{"formula": "Na₃TbBi₂Se₆", "sg": "C2/m", "xc": "r2SCAN+rVV10", "mean atomic volume [Å3/atom]": 26.0}
{"formula": "K4P3", "sg": "Cmcm", "xc": "r2SCAN+rVV10", "mean atomic volume [Å3/atom]": 29.3, "expt.": "volume 29.86 Å³/atom (diffraction)"}
{"formula": "ordered Hg₀.₅Cd₀.₅At₂", "sg": "P4̄m2", "xc": "r2SCAN+rVV10", "mean atomic volume [Å3/atom]": 43.3}
{"formula": "cubic Rb₃Bi", "xc": "r2SCAN+rVV10", "mean atomic volume [Å3/atom]": 44.0}
{"formula": "CuIn₂Se₃S", "sg": "P1", "xc": "r2SCAN+rVV10", "mean atomic volume [Å3/atom]": 25.0}
{"formula": "La2Ni", "sg": "P-62m", "xc": "DFT (r2SCAN)", "mean atomic volume [Å3/atom]": 27.0}
{"formula": "C8H10N2O3", "sg": "Cc", "xc": "r2SCAN+rVV10", "mean atomic volume [Å3/atom]": 9.1, "expt.": "volume 10.17 Å³/atom (223 K, diffraction)"}
{"formula": "Ti4GaC2Sb", "sg": "P-6m2", "xc": "DFT (r2SCAN)", "mean atomic volume [Å3/atom]": 14.3}
{"formula": "V₁₂FeSi₃", "sg": "Pmmm", "xc": "DFT (r2SCAN)", "mean atomic volume [Å3/atom]": 12.7}
{"formula": "K₅AuAs₂", "sg": "P6₃/mmc", "xc": "r2SCAN+rVV10", "mean atomic volume [Å3/atom]": 33.5, "expt.": "volume 34.15 Å³/atom (diffraction)"}
{"formula": "ZrTi₄Ni₂", "sg": "Cmmm", "xc": "DFT (r2SCAN)", "mean atomic volume [Å3/atom]": 16.3}
{"formula": "Ni₅Rh₄Cu", "sg": "C2/m", "xc": "DFT (r2SCAN)", "mean atomic volume [Å3/atom]": 12.2}
{"formula": "GaSiPS", "sg": "P3m1", "xc": "r2SCAN+rVV10", "mean atomic volume [Å3/atom]": 21.2}
{"formula": "CaYON", "sg": "P4/mmm", "xc": "DFT (r2SCAN)", "mean atomic volume [Å3/atom]": 14.3}
{"formula": "Zr₄RuCu₃", "sg": "P4/mmm", "xc": "DFT (r2SCAN)", "mean atomic volume [Å3/atom]": 17.3}
{"formula": "Nb₁₄RuPd", "sg": "Cmmm", "xc": "DFT (r2SCAN)", "mean atomic volume [Å3/atom]": 17.5}